First-principles data

When cesium yttrium mercury selenide (CsYHgSe3) [Cmcm] is calculated with vdW-DF-cx, the volume is 30.4 Å³ per atom. Measurements on it find a volume of 30.65 Å³/atom (153 K, diffraction). When zabuyelite (Li2CO3) [C2/c] is calculated with PBEsol, the volume is 9.7 Å³ per atom. Measurements on it find a volume of 9.73 Å³/atom (diffraction). When dysprosium iron oxide (DyFeO3) [Pnma] is calculated with r²SCANh, the volume is 11.1 Å³ per atom. In the lab, it shows a volume of 11.31 Å³/atom (293 K, diffraction). We ran r²SCANh on chalcopyrite LiGaTe2 and found that its volume is 29.9 Å³ per atom. We ran PBE on PbBiO2Cl [Cmcm] and found that its volume is 20.6 Å³ per atom. Experiment gives PbBiO2Cl (Cmcm) a volume of 19.49 Å³/atom (diffraction). When Eu2O2(SO4) [C2/c] is calculated with HSEsol, the volume is 12.0 Å³ per atom. In experiments on it, the volume is 12.36 Å³/atom (diffraction). When 9R-BaRuO3 [R-3m] is calculated with HSE06, the volume is 13.9 Å³ per atom. When it is measured, the volume is 13.78 Å³/atom (diffraction). We ran LDA on MgAl2O4 spinel [Fd-3m] and found that its volume is 9.2 Å³ per atom. In experiments on it, the volume is 9.42 Å³/atom (diffraction). We ran vdW-DF-cx on rock-salt KCl [Fm-3m] and found that its volume is 31.1 Å³ per atom. When it is measured, the volume is 31.15 Å³/atom (diffraction). When Cs2Cd3Te4 [Ibam] is calculated with PBE0, the volume is 39.8 Å³ per atom. As measured, it has a volume of 37.08 Å³/atom (diffraction). When B2 ScIr [Pm-3m] is calculated with HSEsol, the volume is 16.1 Å³ per atom. In the lab, it shows a volume of 16.48 Å³/atom (diffraction). When B2 TiNi [Pm-3m] is calculated with r²SCAN, the volume is 13.3 Å³ per atom. In the lab, TiNi (P21/m) shows a volume of 13.64 Å³/atom (diffraction). When c-Zr3N4 is calculated with OFR2, the volume is 10.9 Å³ per atom. Measurements on Zr3N4 (I-43d) find a volume of 10.94 Å³/atom (diffraction). We ran revPBE+D3 on L12 PtCu3 and found that its volume is 12.1 Å³ per atom. When spinel Sn3N4 is calculated with vdW-DF3-opt2, the volume is 13.4 Å³ per atom. When thallium telluride (Tl2Te) [C2/c] is calculated with B3LYP (remark: it relaxed far from the starting structure), the volume is 40.8 Å³ per atom. Experiment gives it a volume of 32.68 Å³/atom (293 K, diffraction). When alpha-TeO2 [P41212] is calculated with rev-vdW-DF2, the volume is 14.8 Å³ per atom. In experiments on TeO2 (P41212), the volume is 14.70 Å³/atom (diffraction). When intermetallic VCo3 [P63/mmc] is calculated with optB88-vdW, the volume is 10.8 Å³ per atom. Experiment gives VCo3 (P6/mmm) a volume of 11.21 Å³/atom (diffraction). We ran PBE on cubic Laves phase HoRh2 and found that its volume is 17.7 Å³ per atom. When HoRh2 (Fd-3m) is measured, the volume is 17.06 Å³/atom (diffraction). When hexagonal close-packed Zr is calculated with HSE06, the volume is 23.5 Å³ per atom. In the lab, it shows a volume of 23.28 Å³/atom (diffraction). When elpasolite Cs2NaBiCl6 is calculated with HSE06, the volume is 33.1 Å³ per atom. As measured, it has a volume of 31.87 Å³/atom (298 K, diffraction). We ran AM05 on xenotime HoPO4 and found that its volume is 11.8 Å³ per atom. Experiment gives it a volume of 11.86 Å³/atom (diffraction). We ran HSE06+D3 on europium indium arsenide (EuIn2As2) [P63/mmc] and found that its volume is 26.6 Å³ per atom. Experimentally, EuIn2As2 (P63/mmc) has a volume of 27.42 Å³/atom (90 K, diffraction). When CsSbSe2 [P21/c] is calculated with LAK, the volume is 39.2 Å³ per atom. Experiment gives it a volume of 35.65 Å³/atom (diffraction).